Simulation summary

PBEsol run on NiGa (R-3m) finished: N(E) within ~0.4 eV of EF = 0.446 states/eV per atom, highest Gamma-point phonon wavenumber of the calculated cell = 225.2 cm-1
PBEsol run on ordered SnSb0.75As0.25 (Pm-3m) (remark: doubtful) finished: N(E) within ~0.4 eV of EF = 0.450 states/eV per atom, VRH shear modulus G = 26.71 GPa, polycrystalline Young's modulus (Hill) = 70.13 GPa, Poisson's ratio νH in the Hill approximation = 0.313, aggregate compressional wave velocity VP = 3.737 km/s, polycrystalline transverse sound velocity = 1.951 km/s
PBEsol run on Rh (Fm-3m) finished: N(E) within ~0.4 eV of EF = 1.358 states/eV per atom, VRH shear modulus G = 179.8 GPa, polycrystalline Young's modulus (Hill) = 449.0 GPa, C11 = 477.7 GPa, C12 = 207.3 GPa, C44 = 217.7 GPa; vs experimental value: shear modulus 153 GPa, Young's modulus 378.54 GPa, C11 413 GPa (fcc, 300 K), C12 194 GPa (single crystal), C44 184 GPa (fcc, 300 K)
LAK run on Be2AlRh3 (P-3m1) finished: N(E) within ~0.4 eV of EF = 0.313 states/eV per atom
LDA run on Zn4Te3O (P-43m) (remark: doubtful) finished: N(E) within ~0.4 eV of EF = 0.161 states/eV per atom
LDA run on MgPb3Se4 (Pm-3m) finished: N(E) within ~0.4 eV of EF = 0.048 states/eV per atom, VRH shear modulus G = 32.67 GPa, polycrystalline Young's modulus (Hill) = 82.92 GPa, highest Gamma-point phonon wavenumber of the calculated cell = 115.0 cm-1, Poisson's ratio νH in the Hill approximation = 0.269, aggregate compressional wave velocity VP = 3.667 km/s
PBE run on ZrAl (P4/mmm) finished: N(E) within ~0.4 eV of EF = 0.736 states/eV per atom
vdW-DF-cx run on Ag3Ir (Pm-3m) finished: N(E) within ~0.4 eV of EF = 0.750 states/eV per atom
LDA run on MgScB4 (Pmmm) finished: N(E) within ~0.4 eV of EF = 0.203 states/eV per atom, excess enthalpy over a mechanical mixture of P6/mmm MgB2 and P6/mmm ScB2 = -5.484 meV/atom
PBEsol run on fcc Pt finished: N(E) within ~0.4 eV of EF = 1.494 states/eV per atom, VRH shear modulus G = 66.23 GPa, polycrystalline Young's modulus (Hill) = 184.7 GPa, C11 = 360.9 GPa, C12 = 255.3 GPa, C44 = 77.06 GPa; vs experimental value: shear modulus 61 GPa (polycrystal, 291 K, pure, cast), Young's modulus 170 GPa (fcc), C11 346.7 GPa (single crystal, 300 K), C12 251 GPa (cubic, single crystal, 298 K), C44 76.5 GPa (single crystal, 300 K)
LDA run on Sn2Si (I4_1/amd) finished: N(E) within ~0.4 eV of EF = 0.421 states/eV per atom, mixing energy relative to Sn and Si in the I41/amd structure = 91.97 meV/atom
PBEsol run on bcc K finished: N(E) within ~0.4 eV of EF = 0.765 states/eV per atom, VRH shear modulus G = 1.31 GPa, polycrystalline Young's modulus (Hill) = 3.52 GPa, C11 = 4.22 GPa, C12 = 3.51 GPa, C44 = 2.88 GPa; vs experimental value: shear modulus 1.3 GPa (bcc), Young's modulus 3.53 GPa (bcc), C11 3.7 GPa (cubic, single crystal, 295 K), C12 3.15 GPa (single crystal), C44 1.88 GPa (single crystal, 298 K, adiabatic)
PBE run on RhTe2 (Pa-3) finished: N(E) within ~0.4 eV of EF = 0.656 states/eV per atom
LAK run on Mg3LuSc2 (P-3m1) finished: N(E) within ~0.4 eV of EF = 0.868 states/eV per atom
PBEsol run on ZrTaC2 (P4/mmm), 1 + 1 superlattice finished: N(E) within ~0.4 eV of EF = 0.279 states/eV per atom, unscreened plasma energy averaged over polarisation directions = 6.336 eV, basal-plane Drude plasma energy ħω_p = 6.242 eV, Drude plasma energy ħω_p along the c axis = 6.520 eV, mean ρ0 × λ over crystal directions = 9.916 10⁻¹⁶ Ω m², (ρλ)_ab = 10.17 10⁻¹⁶ Ω m²
rSCAN run on L12 Pt3Zn (Pm-3m) finished: N(E) within ~0.4 eV of EF = 0.736 states/eV per atom